trigonal RbScGeCl6 in P312, no. 149 was studied in LDA, where its E_form equals -1.85 eV/atom. Within optB88-vdW, filled β-cristobalite-type CsTaN2 is found to have a minimum optical phonon frequency ω_min at the Γ point (imaginary modes negative) of -104.9 cm-1. Within r²SCAN, tetragonal Ca3Cd2Al in P4/mmm, no. 123 is found to have a volume per atom of 27.0 Å³ per atom. Within GGA-PBEsol, hexagonal LiBaAs in P-6m2, no. 187 is found to have a lattice constant a of 4.481 angstrom, a lattice parameter c of 4.516 angstrom, a calculated density of 4.635 g cm⁻³ and a mean nearest-neighbour (NN) spacing of 2.869 angstrom. Within r²SCAN, monoclinic GePb3C3Sn in Cm, no. 8 is found to have an average distance from Pb to its 3 nearest neighbors of 2.350 angstrom. Within HSE, LuNi2Si2 in I4/mmm (-1% uniaxial strain along [100]) is found to have a volume per atom of 14.3 Å³ per atom. orthorhombic TiFePt2 in Fmmm, no. 69 was studied in PET-OMat-S (machine-learned potential), where its volume per atom equals 14.5 Å³ per atom. Within GGA-PBEsol, Fr6Te2SeS in P3 is found to have a hole effective mass (harmonic mean over directions) of 1.088 m0, a G_VRH of 6.06 GPa, an E_Hill of 15.80 GPa, a maximum zone-centre phonon frequency ω_max of the modelled cell of 360.9 cm-1, a Fr3TeSe–Fr3TeS mixing energy (P-6 endmembers as reference) of 3.654 meV per atom and a ν (Hill average) of 0.305. triclinic VNIBr3 in P-1, no. 2 was studied in HSE06+D3(BJ) (remark: doubtful), where its electron effective mass m* equals 4.94 m0. GeP in R3m was studied in HSE06+D3(BJ) (remark: doubtful), where its theoretical energy band gap equals 0.38 eV. Experiment gives GeP (C2/m) a band gap of 0.9 eV. orthorhombic B2NP in Pmn21, no. 31 was studied in LDA, where its minimum optical phonon frequency ω_min at the Γ point (imaginary modes negative) equals 211.8 cm-1. Within PET-MAD-S 1.6 (machine-learned potential), Al2WO6 in P-31m is found to have a volume per atom of 9.3 Å³ per atom. Within GGA-PBEsol, tetragonal AgHg2GaSe4 in I-42m, no. 121 (on the lattice of AgCd2GaSe4) is found to have a theoretical energy band gap of 0.00 eV. Within MS0, tetragonal InAlSb2 in P-4m2, no. 115 (-1.6% biaxial strain in the (001) plane) is found to have a volume per atom of 31.6 Å³ per atom. Within r²SCAN, orthorhombic In2Ga2AlAs5 in Imm2, no. 44 is found to have a calculated density of 5.136 g cm⁻³, a mean nearest-neighbour (NN) spacing of 2.491 angstrom, a lattice constant a of 4.127 angstrom, a b-axis length of 20.64 angstrom, a lattice parameter c of 5.849 angstrom and an average distance from As to its 4 nearest neighbors of 2.532 angstrom. Within HSE, tetragonal molybdenum monoboride in I41/amd, no. 141 (-0.8% biaxial strain in the (100) plane) is found to have a theoretical energy band gap of 0.00 eV. As measured, unstrained MoB (α, I41/amd) has a band gap of 0 eV (metallic, no gap). Heusler Co2FeSi was studied in LAK, where its net magnetic moment μ equals 1.50 μB/atom. In experiments on it, the saturation moment per atom is 1.5 μB (L2_1, 5 K, bulk, prepared at 1000 C). orthorhombic NiIrCo2 in F222, no. 22 was studied in HSE, where its density of states within about 0.4 eV of the Fermi energy equals 0.407 states/eV per atom, its spin polarisation in the vicinity of the Fermi level equals -43.39 % and its largest on-site spin moment equals 2.232 Bohr magnetons. cubic CrAu3 in Pm-3m, no. 221 was studied in vdW-DF2, where its density of states within about 0.2 eV of the Fermi energy equals 0.319 states/eV per atom, its average electron speed at the Fermi level equals 8.101 10⁵ m/s, its spin polarisation in the vicinity of the Fermi level equals -21.68 %, its G_VRH equals 22.59 GPa, its E_Hill equals 62.54 GPa and its elastic stiffness constant C11 equals 111.0 GPa. Rb2Mg2SbBi in P4mm was studied in r²SCAN, where its minimum optical phonon frequency ω_min at the Γ point (imaginary modes negative) equals 58.76 cm-1, its direction-averaged lattice contribution to the thermal conductivity at 300 K equals 2.638 W/mK, its lattice contribution to the thermal conductivity normal to the c axis at 300 K equals 3.480 W/mK, its κL along the c axis at 300 K equals 0.954 W/mK and its isotopically pure lattice thermal conductivity κ_pure at 300 K, averaged over x, y and z equals 2.699 W/mK. tetragonal Ta4CoGe in I422, no. 97 was studied in PET-OMat-S (machine-learned potential), where its volume per atom equals 16.3 Å³ per atom. monoclinic KTl2InF4 in Pm, no. 6 was studied in PET-MAD-S 1.6 (machine-learned potential), where its maximum zone-centre phonon frequency ω_max of the modelled cell equals 291.6 cm-1. Within optB86b-vdW, orthorhombic Lu2Sc2S3O4 in Amm2, no. 38 is found to have an electron effective mass m* of 0.37 m0. Within GGA-PBEsol, monoclinic Rb2BaThTe4 in P2/m, no. 10 (remark: without LO-TO splitting) is found to have a maximum zone-center phonon frequency (no LO-TO splitting) of 135 cm-1.